DFT results

Task: estimate the GGA-PBE result for MnP-type NiGe.
Answer: V/N 13.7 Å^3/atom
Measurements on it find a volume of 13.40 Å³/atom (diffraction).

Task: estimate the MACE-MPA-0+D3(BJ) (machine-learned potential) result for alpha-NaS (P-62m).
Answer: V/N 22.0 Å^3/atom
Experiment gives NaS (R-3m) a volume of 26.23 Å³/atom (diffraction).

Q: What does GGA-PBE give for HfZrGe2O8 (P2)?
A: The V/N is 12.7 Å^3/atom.

Q: What does MACE-MPA-0 (machine-learned potential) give for Ge2N2O (Imm2)?
A: The V/N is 14.1 Å^3/atom.
When Ge2N2O (Cmc21) is measured, the volume is 13.68 Å³/atom (diffraction).

Task: estimate the PET-MAD-S 1.6 (machine-learned potential) result for YInSc3N5 (Cm).
Answer: V/N 12.3 Å^3/atom

Task: estimate the r2SCAN meta-GGA result for RbO3Br (R3m).
Answer: V/N 18.0 Å^3/atom

Task: estimate the PET-MAD-S 1.6 (machine-learned potential) result for BaPtZnGa (R3m).
Answer: V/N 24.5 Å^3/atom

Task: estimate the MACE-MPA-0 (machine-learned potential) result for YAuH2O4 (Pm).
Answer: V/N 11.1 Å^3/atom